- CoNiSi4 (100) surface [C2/m, no. 12], film 6.2 angstroms in thickness: DFT (PBE) (remark: doubtful) density of states within about 0.2 eV of the Fermi level 0.228 states/eV per atom
- monoclinic ZrO2 [P21/c], (001) surface, 8.0 Å film: DFT (PBE) surface energy 1.1 J/m2; vs experiment: ZrO2 (monoclinic, P21/c): mean surface energy 2.9 J/m² (surface enthalpy, hydrated surface, averaged over facets, calorimetry on nanoparticles)
- CdHgZn2SeS3 [Pm]: DFT (PBEsol) volume 23 Å³/atom
- C5Nb3W3 [Cm, no. 8], B_C center (site 1 of 3), with 20% boron: DFT (PBE) density of states within about 0.4 eV of the Fermi level 0.400 states/eV per atom
- MoN2Zr (11-20) surface [P-6m2, no. 187], film 4.5 angstroms in thickness: DFT (PBE) density of states within about 0.2 eV of the Fermi level 0.627 states/eV per atom
- HfO4V (001) surface [P2_1, no. 4], film 9.9 angstroms in thickness: vdW-DF-cx (remark: doubtful: it includes the strain energy of another functional's geometry) surface energy 2.8 J/m2
- AgAuO [Cmme], neutral Au-on-Ag antisite, 24-atom cell, from the pure elements: DFT (PBEsol) formation energy 0.4 eV
- O3SiZn [Ibam, no. 72]: HSE06@PBE theoretical band gap 5.4 eV
- Nb3S7SeW [P3m1, no. 156], neutral V_S center (site 3 of 7), 36 atoms/cell: PBE+D3(BJ) (remark: doubtful) density of states within about 0.4 eV of the Fermi level 0.483 states/eV per atom
- CuPt-ordered GaInAs2 [R3m], (11-20) surface, 8.3 Å film: DFT (PBEsol) electron affinity 4.0 eV
- Fe3Co [Cmmm], (010) surface, 8.1 Å film: WC density of states within about 0.2 eV of the Fermi level 0.919 states/eV per atom, spin polarisation near the Fermi level -48.54 %, largest spin moment on one atom 2.762 μB
- cubic Laves phase HfW2, neutral V_W center, 24 atoms/cell: r2SCAN meta-GGA density of states within about 0.4 eV of the Fermi level 0.632 states/eV per atom
- AsKZn [P6_3/mmc, no. 194]: DFT (PBEsol) lattice constant a 4.193 Å, lattice constant c 10.11 Å; vs experiment: a = 4.23, c = 10.234 Å (diffraction)
- C4Hf2WZr [C2/m, no. 12]: r2SCAN meta-GGA density of states within about 0.2 eV of the Fermi level 0.276 states/eV per atom
- AlO3Y [R-3, no. 148]: DFT (PBEsol) static dielectric constant 15; vs experiment: AlO3Y (orthorhombic, Pnma): static permittivity 16 (at 1 MHz)
- SSb4Se2Te3, Br_Se center (6-fold site) in a sheet, 1 in every 4 substituted: r2SCAN meta-GGA lattice constant a 4.306 Å, lattice constant b 7.209 Å, height between the outermost atoms 7.049 Å, mean distance from the doped site to its 6 nearest neighbours 3.149 Å, change in area per atom 3.740 %